RbAs3F10 [Cm] was studied in r2SCAN meta-GGA, where its cell volume per atom equals 18.9 A^3/atom.
Within r2SCAN meta-GGA, GdTa2W2C5 (gadolinium tantalum tungsten carbide) [R-3m] is found to have a cell volume per atom of 11.6 A^3/atom.
Within DFT (PBE), the Cs-Na-Sn compound Cs3NaSn4 [Cmcm] is found to have a cell volume per atom of 44.7 A^3/atom.
CsRb2As (cesium rubidium arsenide) [Fm-3m] was studied in r2SCAN meta-GGA, where its cell volume per atom equals 39.1 A^3/atom.
K3As11 (potassium arsenide) [R3] was studied in r²SCAN+rVV10, where its cell volume per atom equals 31.3 A^3/atom. When K3As11 (Pbcn) is measured, the volume is 30.00 Å³/atom (diffraction).
Within r²SCAN+rVV10, K2LiLuCl6 (potassium lithium lutetium chloride) [Fm-3m] is found to have a cell volume per atom of 25.6 A^3/atom.
Within r2SCAN meta-GGA, the Sr-Ca-Al compound Sr5Ca2Al7 [R-3m] is found to have a cell volume per atom of 29.1 A^3/atom.
LiFeAlSi (lithium iron aluminum silicide) [F-43m] was studied in r2SCAN meta-GGA, where its cell volume per atom equals 11.9 A^3/atom.
Within r2SCAN meta-GGA, LaSbTe [Pnma] is found to have a cell volume per atom of 31.8 A^3/atom.
Within r²SCAN+rVV10, Cs2TeBr6 [P-3m1] is found to have a cell volume per atom of 35.7 A^3/atom. Experiment gives Cs2TeBr6 (Fm-3m) a volume of 35.71 Å³/atom (diffraction).
FePdF6 [C2/c] was studied in r²SCAN+U, where its cell volume per atom equals 18.2 A^3/atom.
the Ir-In compound IrIn4 [Cmmm] was studied in r2SCAN meta-GGA, where its cell volume per atom equals 23.0 A^3/atom.
the Y-Mg-Ni compound Y2MgNi2 [P4/mbm] was studied in DFT (PBE), where its cell volume per atom equals 20.4 A^3/atom.
NaTl2VSe4 (sodium thallium vanadium selenide) [I-42m] was studied in r²SCAN+rVV10, where its cell volume per atom equals 27.3 A^3/atom.
Cs3MnSiO5 [Pmc21] was studied in r²SCAN+U, where its cell volume per atom equals 21.6 A^3/atom.
Within DFT (PBE), CsKTe3 (cesium potassium telluride) [Pmmm] is found to have a cell volume per atom of 42.3 A^3/atom.